Calculated properties

Crystal & Symmetry & System & measured & Functional & Remark & Highest optical phonon frequency at Γ [1/cm] \\
\hline
BaAlGe & No. 187 & (0001) plane strained biaxially by +0.75% & - & PET-OMAD-S (machine-learned potential) & without LO-TO splitting & 326 \\
FeIrP & No. 38 & - & - & MACE-MPA-0 (machine-learned potential) & without LO-TO splitting & 409 \\
c-Zr$_{3}$N$_{4}$ & - & - & - & DFT-PBEsol & without LO-TO splitting & 651 \\
TaNb$_{2}$P$_{3}$ & No. 8 & - & - & DFT-PBE & without LO-TO splitting & 406 \\
MnFe$_{2}$ & No. 164 & - & - & DFT-PBE & doubtful: the pseudopotential, basis or grid may have caused an error; without LO-TO splitting & 309 \\
orthorhombic PbCl$_{2}$ & - & (010) plane strained biaxially by +3.6% & - & DFT-PBEsol & without LO-TO splitting & 219 \\
ordered LiCl$_{0.5}$Br$_{0.5}$ & No. 156 & (0001)-plane biaxial strain: +2%, cell clamped out of plane & - & DFT-r2SCAN & without LO-TO splitting & 351 \\
ordered Al$_{0.75}$Ga$_{0.25}$P & No. 215 & uniaxial strain ε = -1.5% along [001] & - & DFT-PBEsol & without LO-TO splitting & 437 \\
Au2AlSn & P-6m2 & -1.5% uniaxial strain along [0001] & - & PET-OMat-S (machine-learned potential) & without LO-TO splitting & 181 \\
zincblende BP & No. 216 & (110)-plane biaxial strain: +2.4%, cell clamped out of plane & unstrained BP (zinc blende, F-43m): highest zone-centre phonon 794 cm⁻¹ (300 K, Raman scattering) & DFT-PBEsol & without LO-TO splitting & 786 \\
PbTaP$_{2}$Cl & No. 46 & - & - & PET-OMAD-S (machine-learned potential) & without LO-TO splitting & 512 \\
TaTe$_{2}$ & No. 166 & - & - & PBE+D3(BJ) & without LO-TO splitting & 221 \\
NiB & No. 194 & (0001) plane strained biaxially by +3% & - & PET-OMat-S (machine-learned potential) & without LO-TO splitting & 1229 \\
HfCo$_{6}$Si$_{2}$Ge$_{4}$ & No. 187 & - & - & MACE-MPA-0 (machine-learned potential) & without LO-TO splitting & 377 \\
wurtzite InP & - & (0001) plane strained biaxially by +2% & unstrained InP (zinc blende, F-43m): highest zone-centre phonon 302 cm⁻¹ (confocal micro-Raman) & PET-OMAD-S+D3(BJ) (machine-learned potential) & without LO-TO splitting & 333 \\
ordered Al$_{0.5}$In$_{0.5}$N & No. 156 & - & - & DFT-r2SCAN & without LO-TO splitting & 724 \\
MoSiC$_{2}$ & No. 156 & (10-10) plane strained biaxially by +3% & - & DFT-PBEsol & without LO-TO splitting & 759 \\
Ba$_{2}$HgAl$_{2}$O$_{6}$ & No. 166 & - & - & MACE-MPA-0 (machine-learned potential) & without LO-TO splitting & 822 \\
ordered W$_{0.5}$Mo$_{0.5}$Se$_{2}$ & - & 2D form, uniaxial strain of +1.5% in the sheet plane, transverse to the shortest primitive vector & - & Stillinger-Weber (force field) & without LO-TO splitting & 392 \\
B2 CoGa & Pm-3m & +3% biaxial strain in the (110) plane & - & DFT-r2SCAN & without LO-TO splitting & 253 \\
CsCl-type YRh & - & uniaxial strain ε = -2.25% along [001] & - & PET-OMAD-S (machine-learned potential) & without LO-TO splitting & 150 \\
PbGa2H2 & P-3m1 & - & - & PET-OMat-S (machine-learned potential) & without LO-TO splitting & 1275 \\
Hg$_{2}$Zn$_{6}$S$_{7}$Se & No. 156 & - & - & SevenNet-0 (machine-learned potential) & without LO-TO splitting & 302 \\
L10 NiFe & - & under 9 GPa pressure & - & PET-OMat-S (machine-learned potential) & without LO-TO splitting & 324 \\